DFT results

triclinic NiBe16Si16As32 in P1 was studied in HSE, where its calculated band gap with spin-orbit coupling equals 1.21 eV. Within r²SCAN, the (010) facet of orthorhombic ScGeBi in Cmcm is found to have a work function of 4.08 eV. triclinic BiRhTi4Sn14O40 in P-1 was studied in G0W0 with spin-orbit coupling, where its calculated band gap equals 1.71 eV. Within r²SCAN, the (10-11) facet of hexagonal NaSrAs in P-62m is found to have a surface energy of 0.66 J/m². triclinic AlAsI4Br2 in P-1 was studied in r2SCAN+rVV10, where its shear modulus equals 6 GPa and its Young's modulus equals 15 GPa. The (102) surface of WMoO6 in P21 was studied in r2SCAN+rVV10, where its semilocal ionisation energy equals 9.01 eV and its semilocal electron affinity equals 6.76 eV. Within DD-r2SCANH with spin-orbit coupling, tetragonal Ba2WMoO8 in I-4 is found to have a calculated band gap of 7.18 eV. Within HSE, monoclinic Cu2WO4 in C2/c is found to have a calculated band gap of 2.90 eV. Measurements on Cu2WO4 (P1) find a band gap of 1.97 eV (powder, diffuse reflectance). The (105) facet of tetragonal NdCo2Si2 in I4/mmm (spin-restricted) was studied in r²SCAN, where its surface energy equals 1.82 J/m². Ti4Re3Pd in P4/mmm was studied in r²SCAN, where its shear modulus equals 89 GPa and its Young's modulus equals 236 GPa. cubic CoPS in P2_13 was studied in r2SCAN+rVV10, where its energy of formation equals -0.63 eV per atom. The (110) facet of cubic Sr3Al2Si3O12 in Ia-3d was studied in r²SCAN, where its surface energy equals 1.35 J/m².